DFT results

Ni$_{3}$In in Pm$\bar{3}$m, sheared by +1.8% between the [110] and [001] axes | HSE06 | net spin moment: 0.35 μB per atom
SrMnBi$_{2}$ in I$\bar{4}$m2, under 1.5 GPa | PBEsol | net spin moment: 0.00 μB per atom
TiCrIrZn in F$\bar{4}$3m, uniaxial [001] strain of -1% | optB88-vdW | net spin moment: 0.73 μB per atom
Ag$_{2}$MnSeO$_{6}$ in R3 | PBE0-1/3 | net spin moment: 0.30 μB per atom
RbErS2 in R-3m, +1% uniaxial strain along [1-100] | PBEsol | net spin moment: 0.75 μB per atom
RhCo$_{3}$Ag$_{3}$Au in P$\bar{4}$m2, keeping the RhCo$_{3}$Ag$_{3}$Cu lattice | r2SCAN (remark: doubtful: it relaxed to a cell whose proportions differ from the given one's by over 8%) | net spin moment: 0.83 μB per atom
MnPtGe in P63/mmc | PBEsol | net spin moment: 1.14 μB per atom; vs experiment: MnPtGe (P-62c): saturation moment per atom = 1.1 μB (powder, 1.8 K, SQUID magnetometry)
Co$_{2}$CuIn$_{4}$ in C2/m | PBEsol | net spin moment: 0.28 μB per atom